{"compound": "Co1 Ni1 Ru1 W1", "space_group": "Pmmm", "system": "biaxially strained by +1% in the (001) plane", "method": "DFT (r2SCAN)", "longest distance from Ni to its first shell of neighbours [Å]": 2.621, "strain normal to the (001) plane [%]": -0.973}
{"compound": "Ge1 Te2 Zn1", "space_group": "P3m1", "method": "vdW-DF3-opt1", "formation energy [eV per atom]": -0.2}
{"compound": "Zn", "space_group": "C2/m", "method": "r2SCAN+D3(BJ)", "volume [Å³ per atom]": 14, "experiment": "Zn (P63/mmc): volume 15.21 Å³/atom (diffraction)"}
{"compound": "Al1 Cl6 K2 Li1", "space_group": "Fm3̄m", "method": "DFT-LDA", "remark": "doubtful", "hole mass (harmonic mean over directions) [m_e]": 1.072}